We ran vdW-DF2 on CsAg$_5$Te$_3$ in #136 and found that its volume per atom is 32.1 Å³/atom. As measured, CsAg5Te3 (P42/mnm) has a volume of 27.51 Å³/atom (diffraction).